Simulation summary

compound & symmetry & case & observed & theory & remark & result \\
\hline
NaTaO3 & R3c & - & NaTaO3 (Pnma): volume = 11.74 Å³/atom (diffraction) & r²SCAN & - & cell volume per atom 11.8 Å3/atom \\
CaMg2InO & P4/mmm & - & - & PBEsol+D3(BJ) & - & electronic DOS in a window of about ±0.4 eV centered on the Fermi energy 0.316 states/eV per atom \\
Zr2Ir3Ni3 & Pmmm & - & - & MACE-MPA-0 (machine-learned potential) & - & Hill-averaged shear modulus G_H 113.5 GPa; polycrystalline Young's modulus (Hill) 289.7 GPa; highest Gamma-point phonon wavenumber of the calculated cell 227.3 cm-1; ν (Hill average) 0.276; longitudinal wave speed c_L in a polycrystal 5.277 km s⁻¹; S-wave velocity of the polycrystalline material 2.933 km s⁻¹ \\
CoSiGe & P4/mbm & 1/1 superlattice & - & HSE & doubtful: it includes the strain energy of another functional's geometry & heat of formation -0.01 eV/atom \\
CuAuAgIn & Pmm2 & 1 + 1 superlattice & - & r²SCAN & - & electronic DOS in a window of about ±0.4 eV centered on the Fermi energy 0.294 states/eV per atom \\
NbRu2Zn & P4/mmm & - & - & PET-MAD-S 1.6 (machine-learned potential) & - & second-order elastic constant C44 75.86 GPa; highest Gamma-point phonon wavenumber of the calculated cell 252.1 cm-1; ν (Hill average) 0.299; longitudinal wave speed c_L in a polycrystal 5.672 km s⁻¹; S-wave velocity of the polycrystalline material 3.035 km s⁻¹; Debye temperature (elastic) 412.7 K \\
Mg4PdPtCu6 & R-3m & 1 + 1 superlattice & - & MACE-MPA-0 (machine-learned potential) & - & second-order elastic constant C44 40.93 GPa; ν (Hill average) 0.304; longitudinal wave speed c_L in a polycrystal 4.729 km s⁻¹; S-wave velocity of the polycrystalline material 2.507 km s⁻¹; Debye temperature (elastic) 337.2 K \\
NbPtSi & Pnma & - & - & PBEsol+DMFT & - & largest persistent d-electron local moment in the paramagnet 0.097 Bohr magnetons; maximum equal-time d-shell moment 1.741 Bohr magnetons; ratio of the quasiparticle effective mass to the band mass 1.096 \\
EuLiTeF & P4/nmm & - & - & GGA-PBEsol & - & cell volume per atom 20.7 Å3/atom \\
TaNb5 & P-3m1 & - & - & GGA-PBEsol & - & electronic DOS in a window of about ±0.4 eV centered on the Fermi energy 1.390 states/eV per atom \\
CaCoRuSiGe & P4mm & 2 + 2 superlattice & - & SCAN & - & calculated energy band gap 0.00 eV \\
FeCoPt6 & R-3m & 2 + 2 superlattice & - & rVV10 & - & calculated energy band gap 0.00 eV \\
Ta2Ti2WRu3 & P4mm & 2/2 superlattice & - & HISS+SOC & - & cell volume per atom 15.3 Å3/atom \\
Sr2Y2CuAgSeSTe4 & Cm & 2 + 2 superlattice & - & GGA-PBEsol & - & cell volume per atom 26.5 Å3/atom \\
In8TeSeS2 & Pmm2 & 2 + 2 superlattice & - & GGA-PBEsol & doubtful & electronic DOS in a window of about ±0.4 eV centered on the Fermi energy 0.300 states/eV per atom \\
TiIrRhZn & F-43m & - & - & r²SCAN & - & calculated energy band gap 0.00 eV \\
ZrCu & Cmmm & - & ZrCu (amorphous, metallic glass): density = 7.33 g/cm³ & GGA-PBEsol & - & density ρ 7.733 g/cm³; average nearest-neighbor distance ⟨d_NN⟩ 2.727 Å; unit-cell edge length a 6.501 Å; unit-cell edge length b 6.886 Å; lattice constant c 2.970 Å; average distance from Cu to its 13 nearest neighbors 2.931 Å \\
CaPt2Sb2 & P4/nmm & - & - & r²SCAN & - & density ρ 9.845 g/cm³; average nearest-neighbor distance ⟨d_NN⟩ 2.781 Å; unit-cell edge length a 4.631 Å; lattice constant c 10.60 Å; average distance from Ca to its 18 nearest neighbors 3.577 Å \\
hcp Ag & - & - & volume = 17.81 Å³/atom (diffraction) & r2SCAN-L & - & cell volume per atom 17.7 Å3/atom \\
FeCo2Zn & Fm-3m & - & - & HISS & - & net spin moment 1.63 μ_B/atom \\
HfVFeNi & P4mm & - & - & PBEsol+DMFT & - & largest persistent d-electron local moment in the paramagnet 0.237 Bohr magnetons; maximum equal-time d-shell moment 1.874 Bohr magnetons; ratio of the quasiparticle effective mass to the band mass 1.277 \\
CaLaTeSe & P4/mmm & 3 + 3 superlattice & - & PET-OMAD-S (machine-learned potential) & - & heat of formation -1.70 eV/atom \\
CaFe2Ni3 & P6/mmm & - & - & OFR2 & doubtful: it includes the strain energy of another functional's geometry & heat of formation -0.04 eV/atom \\
TaNbCo8Cu2 & P-4m2 & 1 + 1 superlattice & - & r²SCAN & - & R(589 nm) 58.94 %; refractive index at a wavelength of 589 nm 3.277; refractive index at a wavelength of 193 nm 0.988 \\